DFT results

Sr2CuBi [#225]
functional: hybrid DFT (HSE06)
calculated Eg (direct): 0.35 eV

Li2V3Se4 [#164]
functional: hybrid DFT (HSE06)
calculated Eg (direct): 2.98 eV

LaAlTeO6 [#149]
functional: hybrid DFT (HSE06)
calculated Eg (direct): 5.90 eV
calculated fundamental gap including spin–orbit effects: 5.62 eV
crystal density: 5.58 g/cm³
energy relative to competing phases: -37 meV atom⁻¹

K8Pr6Se3S12 [P2]
functional: hybrid DFT (HSE06)
remark: 4f levels left out
calculated Eg (direct): 1.91 eV
calculated fundamental gap including spin–orbit effects: 1.64 eV

CaSi2C2 [#166]
functional: hybrid DFT (HSE06)
calculated Eg (direct): 1.92 eV
crystal density: 3.17 g/cm³

Ga2As2Te5 [P-3m1]
functional: hybrid DFT (HSE06)
calculated Eg (direct): 0.65 eV

HfW2O8 [C2/c]
functional: r2SCANh
calculated Eg (direct): 4.61 eV
calculated fundamental gap including spin–orbit effects: 4.49 eV
crystal density: 7.84 g/cm³
energy relative to competing phases: 25 meV atom⁻¹

K6NaGeVO8 [#4]
functional: hybrid DFT (HSE06)
calculated Eg (direct): 4.61 eV
crystal density: 2.63 g/cm³
energy relative to competing phases: 27 meV atom⁻¹

Li2WO4 [P2/c]
functional: hybrid DFT (HSE06)
calculated Eg (direct): 4.96 eV
calculated fundamental gap including spin–orbit effects: 4.84 eV
measured: Li2WO4 (R-3): optical gap = 4.1 eV (direct allowed Tauc fit, UV-Vis Kubelka-Munk Tauc plot)

Rb2Si2O5 [P21/c]
functional: hybrid DFT (HSE06)
calculated Eg (direct): 5.98 eV
calculated fundamental gap including spin–orbit effects: 5.98 eV

Ca12Se3F20 [#12]
functional: hybrid DFT (HSE06)
calculated Eg (direct): 1.58 eV

BiScTe3 [#15]
functional: r2SCAN+D4
calculated Eg (direct): 0.80 eV

Pt2TiO6 [#136]
functional: hybrid DFT (HSE06)
calculated Eg (direct): 2.36 eV
crystal density: 9.30 g/cm³
energy relative to competing phases: 5 meV atom⁻¹

KNaGdScS4 [P21/c]
functional: hybrid DFT (HSE06)
calculated Eg (direct): 3.00 eV

Ge3O3N2 [#36]
functional: hybrid DFT (HSE06)
calculated Eg (direct): 3.62 eV

CaMg2WN4 [#31]
functional: hybrid DFT (HSE06)
calculated Eg (direct): 4.61 eV
calculated fundamental gap including spin–orbit effects: 4.39 eV

HfAs2O7 [#14]
functional: hybrid DFT (HSE06)
calculated Eg (direct): 6.22 eV
crystal density: 4.46 g/cm³
energy relative to competing phases: -54 meV atom⁻¹

BaSrGaTaO6 [#216]
functional: PBE0
calculated Eg (direct): 6.36 eV
calculated fundamental gap including spin–orbit effects: 6.27 eV
crystal density: 7.50 g/cm³
energy relative to competing phases: 10 meV atom⁻¹

LiAlSiS4 [I-4]
functional: hybrid DFT (HSE06)
calculated Eg (direct): 4.69 eV

PbS [#63]
functional: hybrid DFT (HSE06)
calculated Eg (direct): 1.61 eV
measured: PbS (rocksalt, Fm-3m): smallest direct gap = 0.41 eV (300 K, direct)

Ba3ScN3 [#12]
functional: hybrid DFT (HSE06)
calculated Eg (direct): 1.69 eV

Y2GeI2 [R-3m]
functional: hybrid DFT (HSE06)
calculated Eg (direct): 1.04 eV

CuSbTe2 [#12]
functional: hybrid DFT (HSE06)
calculated Eg (direct): 0.72 eV

CuAlGeSiN4 [#7]
functional: DFT (r2SCAN)
calculated Eg (direct): 1.94 eV

ordered Zr0.75Ti0.25NbO3N [#1]
functional: hybrid DFT (HSE06)
calculated Eg (direct): 3.00 eV
calculated fundamental gap including spin–orbit effects: 2.99 eV
crystal density: 6.11 g/cm³
energy relative to competing phases: 54 meV atom⁻¹

KLaCd2Te2S2 [#166]
functional: r2SCAN+rVV10
calculated Eg (direct): 2.08 eV

GeSe [#26], spin-paired calculation
functional: optB86b-vdW
calculated Eg (direct): 0.22 eV
measured: GeSe (orthorhombic layered, Pnma): smallest direct gap = 1.21 eV (300 K, photoreflectance)

trechmannite (AgAsS2)
functional: hybrid DFT (HSE06)
calculated Eg (direct): 2.33 eV
measured: AgAsS2 (phase not stated): smallest direct gap = 2.14 eV (293 K, photoconductivity spectral maximum)

MgPo2 [#58]
functional: DFT (r2SCAN)
calculated Eg (direct): 0.49 eV

Sn2GeRuS4 [Cmc21]
functional: hybrid DFT (HSE06)
calculated Eg (direct): 2.31 eV

wurtzite BP
functional: hybrid DFT (HSE06)
calculated Eg (direct): 3.62 eV
measured: BP (F-43m): smallest direct gap = 4.25 eV (film, photo- and electroreflectance)

Y3AlPo6 [#36]
functional: HSEsol
calculated Eg (direct): 1.29 eV
crystal density: 7.56 g/cm³
energy relative to competing phases: 57 meV atom⁻¹